Calculated properties

[r2SCAN+U] NiF3 (space group C2/c): mass per unit volume = 4.51 g cm⁻³, E_compound − E_competing phases = 17 meV per atom
[r2SCAN+U+rVV10] Cs2NaFeCl6 (space group R3m): maximum atomic magnetic moment μ_max = 4.00 μ_B, saturation magnetic polarisation Js = 0.00 T, energy change from FM to the most stable non-FM ordering = -70.3 meV per magnetic atom; vs observed: Cs2NaFeCl6 (Fm-3m): ordered moment = 3.4 μB (for Fe, 1.5 K, neutron powder diffraction)
[DFT (r2SCAN)] NiHfS₂ (space group P3m1, #156): V/N = 16.7 A^3/atom
[DFT (r2SCAN)] ThAl (space group Pnma, #62): E_form = -0.36 eV per atom
[DFT-PBE] BaSe₃ (space group P4̄2₁m, #113): calculated E_gap = 0.98 eV; vs observed: band gap = 1.6 eV (powder, optical absorption edge)
[r2SCAN+U] Rb₂GaCrCl₆ (space group Fm3̄m, #225): magnetic moment = 0.00 μ_B/atom
[r2SCAN+rVV10] LiCaH₃ (space group Pm3̄m, #221): mass per unit volume = 1.78 g cm⁻³, E_compound − E_competing phases = 30 meV per atom, E_coh = 2.75 eV per atom
[r2SCAN+U] Cd₂CoFeO₆ (space group R3̄, #148): maximum atomic magnetic moment μ_max = 3.43 μ_B, saturation magnetic polarisation Js = 0.56 T, abs((N_↑ − N_↓)/(N_↑ + N_↓)) at EF = 100 %, energy change from FM to the most stable non-FM ordering = 43 meV per magnetic atom